Simulation summary

formula  symmetry  system  lab value  functional  result
Ga2AsP  Pmc21  -  GaP0.5As0.5 (alloy, F-43m): smallest direct gap = 2.04 eV (polycrystal, 1e+17 carriers per cm³, 300 K, electroreflectance)  DFT-r2SCAN  theoretical E$_g$ (direct) 1.362 eV
CHN5O3  Cc  -0.8% uniaxial strain along [001]  -  r2SCAN+D3(BJ)  theoretical E$_g$ (direct) 3.528 eV
PbHf$_2$In$_4$O$_{12}$  P1, #1  -  -  DFT-HSE06  theoretical E$_g$ (direct) 2.982 eV
wurtzite InP  -  ε$_{biax}$ = -2.4% in the (10$\bar{1}$0) plane, all other strains zero  InP (P63mc): band gap = 1.42 eV (nanostructure, 300 K, photoluminescence)  RS-DDH  theoretical E$_g$ (direct) 1.519 eV
C$_{16}$H$_8$Se$_3$  P2$_1$2$_1$2$_1$, #19  -  -  PBE0-1/3  theoretical E$_g$ (direct) 4.739 eV
ordered Si$_{1.5}$Ge$_{0.5}$C$_3$  Cm, #8  under uniaxial strain of +2.4% in the [100] direction  -  DFT-HSE06  theoretical E$_g$ (direct) 1.675 eV; median energy of optical transitions 7.908 eV
Cu2GaAlO4  P-3m1  +0.8% biaxial strain in the (0001) plane  -  revTPSS  theoretical E$_g$ (direct) 2.061 eV
ScBi$_2$S$_4$Cl  C2/m, #12  external pressure of 1.5 GPa  -  DFT-HSE06  theoretical E$_g$ (direct) 2.875 eV